Formula & Space group & Case & Theory & Remark & Result & expt. \\
\hline
In$_3$GaSbAs$_3$ & R3m, #160 & - & MS1 & - & E$_{form}$ -0.2 eV/atom & - \\
DyGeTe$_3$ & P-31m, #162 & - & rVV10 & - & mean atomic volume 34 Å³/atom & - \\
hexagonal Mn3Ge & P63/mmc & -2.25% uniaxial strain along [0001], other dimensions held & DFT (PBEsol) & without LO-TO splitting & top zone-centre optical mode 333 cm⁻¹ & - \\
Ruddlesden-Popper Ba2SnO4 & I4/mmm & +4.5% shear strain between [001] and [100] & PBEsol0 & - & calculated energy gap 5.3 eV & - \\
Sr$_2$Hg$_4$AlInSi$_2$ & C2, #5 & - & HSE06 hybrid DFT & - & mean atomic volume 24 Å³/atom & - \\
Heusler NbNi2Ga & Fm-3m & - & HSE12s & - & mean atomic volume 13 Å³/atom & - \\
Ca$_4$SnTe$_5$ & I4/mmm, #139 & - & DFT (PBEsol) & - & electron band mass 0.13 m_0 & - \\
SrCdZn$_2$In & Imm2, #44 & - & WC & - & average DOS within approximately ±0.2 eV of the Fermi level 0.471 states/eV per atom & - \\
CrB$_2$ & P6$_3$/mmc, #194 & - & PET-OMat-S (machine-learned potential) & without LO-TO splitting & top zone-centre optical mode 1044 cm⁻¹ & - \\
NaAg$_2$AlF$_6$ & R-3, #148 & - & WC & - & calculated E$_g$^dir 2.353 eV & - \\
ZrTiTe$_4$ & P2/m, #10 & +2.4% biaxial strain in the (100) plane & HSE06+D3(BJ) & without LO-TO splitting & top zone-centre optical mode 273 cm⁻¹ & - \\
Ta$_3$W$_2$ & I4/mmm, #139 & - & LDA+SOC & - & average DOS within approximately ±0.2 eV of the Fermi level 0.867 states/eV per atom & - \\
MgZnTiSnO$_6$ & R3, #146 & - & RPA@r2SCAN & - & E$_{form}$ -2.5 eV/atom & - \\
WMoS$_3$Se & P3m1, #156 & +2.4% uniaxial strain along [0001] & PBEsol on HSE06 bands with spin–orbit coupling & - & electron mobility (directional average, 300 K) 211.5 cm²/(V s); longitudinal electron mobility (parallel to stress, 300 K) 0.028 cm²/(V s); μ$_n$ (⊥ stress, avg., 300 K) 317.2 cm²/(V s); directionally averaged hole mobility at 300 K 196.4 cm²/(V s); hole mobility along the stress direction at 300 K 115.7 cm²/(V s); mean hole mobility transverse to the applied stress at 300 K 236.8 cm²/(V s) & - \\
TiAg$_3$ & P6$_3$/mmc, #194 & +2% biaxial strain in the (0001) plane & HSE03 & doubtful & mean atomic volume 18 Å³/atom & - \\
Sr$_4$PBiO & I4mm, #107 & - & r2SCAN meta-GGA & - & electron band mass 0.27 m_0 & - \\
Mg$_2$AuAg & Fm-3m, #225 & - & DFT-LDA & - & mean atomic volume 17 Å³/atom & - \\
8H-SiC & P63mc & at 5 GPa & r2SCAN meta-GGA & - & mean atomic volume 10 Å³/atom & SiC (8-layer polytype, P63mc) at ambient pressure: volume = 10.34 Å³/atom (diffraction) \\
rock-salt CaO & - & +1.6% biaxial strain in the (111) plane & DD-RSH-CAM & - & calculated E$_g$^dir 7.560 eV & unstrained CaO (NaCl type, Fm-3m): smallest direct gap = 6.88 eV (single crystal, 2 K, direct gap at X point) \\
PS & C2/c, #15 & at 2 GPa & PET-MAD-S 1.6+D3(BJ) (machine-learned potential) & - & wavenumber of the lowest-lying optical phonon at the Brillouin zone centre (negative if imaginary) 17.15 cm⁻¹ & - \\
NaLiTe & P-62m, #189 & - & DFT (PBEsol) & - & wavenumber of the lowest-lying optical phonon at the Brillouin zone centre (negative if imaginary) 69.86 cm⁻¹; average high-frequency dielectric constant 5.593; isotropically averaged refractive index n(λ → ∞) 2.365; birefringence (n$_e$ − n$_o$) -0.026 & - \\
wurtzite InSb & P63mc & -3% biaxial strain in the (0001) plane & r2SCAN meta-GGA & - & lattice constant a 4.486 angstrom; lattice parameter c 7.726 angstrom; ρ 5.835 g/cc; average distance from each atom to its closest neighbor 2.788 angstrom; shortest In nearest-neighbour distance 2.788 angstrom; longest center-to-vertex distance in the In coordination polyhedron 2.831 angstrom & InSb (P63mc): a = 4.571, c = 7.522 Å (nanostructure, X-ray diffraction); unstrained InSb (zincblende, F-43m): density = 5780 kg/m³ (298 K) \\
K$_2$MgSiS$_4$ & I-42m, #121 & - & HSE06 hybrid DFT & - & electron band mass 0.30 m_0 & - \\
kesterite Cu$_2$CdGeS$_4$ & I-4, #82 & - & DFT (PBEsol) & - & wavenumber of the lowest-lying optical phonon at the Brillouin zone centre (negative if imaginary) 67.40 cm⁻¹ & - \\
LiBeN & P6$_3$/mmc, #194 & - & DFT (PBEsol) & without LO-TO splitting & top zone-centre optical mode 906 cm⁻¹ & - \\
Ti2IrSi2 & Immm & - & PET-OMat-S (machine-learned potential) & - & E$_{form}$ -0.8 eV/atom & - \\
BaSbAsO$_6$ & P312, #149 & - & DFT (PBEsol) & without LO-TO splitting & top zone-centre optical mode 673 cm⁻¹ & - \\
Rb2CaMgSb2 & P-4m2 & - & HSE06 hybrid DFT & doubtful & m$_h$* (harmonic average over directions) 0.800 m_0 & - \\
NbTi$_2$C$_2$N & Amm2, #38 & - & r2SCAN meta-GGA & - & average DOS within approximately ±0.2 eV of the Fermi level 0.818 states/eV per atom & - \\
Sr2ZnCd3Sn2Si2 & C2 & on the lattice of Sr2ZnCd3Ge2Si2 & HSE06 hybrid DFT & - & calculated energy gap 0.0 eV & - \\
HfTiOS & P63mc & - & HSEsol+SOC & - & average DOS within approximately ±0.2 eV of the Fermi level 0.277 states/eV per atom & - \\
CaLaPdAg & F-43m, #216 & - & DFT-LDA & - & average DOS within approximately ±0.2 eV of the Fermi level 0.625 states/eV per atom; ⟨v$_F$⟩ 5.324 10⁵ m/s & - \\